cubic manganese vanadium oxide MnV₂O₄ (Fd3̄m) | r2SCAN+U | orientation-averaged shear modulus G 59.2 GPa | E_iso 160 GPa | isotropic Poisson's ratio 0.348
calcium oxide CaO | BLYP | low-frequency dielectric constant 17.2; vs observed: static permittivity 11.6
rock-salt BaO (Fm-3m), on the r2SCAN structure | diffusion Monte Carlo | cohesive energy per atom 5.04 eV per atom; vs observed: cohesive energy 983 kJ/mol (298.15 K, enthalpy of atomisation at 298 K)
chalcopyrite ZnGeAs2 (I-42d) | r2SCAN meta-GGA | cell volume per atom 22.6 Å3/atom; vs observed: volume 22.40 Å³/atom (diffraction)
smithsonite (ZnCO3) (R-3c) | BEEF-vdW | heat of formation -1.41 eV per atom; vs observed: formation enthalpy -812.78 kJ/mol, or -1.6848 eV/atom (smithsonite, 298 K)
zinc selenide ZnSe | BLYP | top Γ-point phonon frequency ν_max with the long-range dipole-dipole (LO-TO) correction 223 cm-1 | long-wavelength LO phonon frequency ωLO 223 cm-1; vs observed: zone-centre LO phonon 250 cm⁻¹ (300 K, Raman)
cubic gadolinium oxide Gd₂O₃ (Ia3̄) | r2SCAN+D4 | lattice parameter a 10.777 Å; vs observed: a = 10.813 Å
hexagonal cesium manganese bromide CsMnBr₃ (P6₃/mmc) | r2SCAN0 (remark: in its own antiferromagnetic order) | total magnetic moment per atom 0.00 Bohr magnetons per atom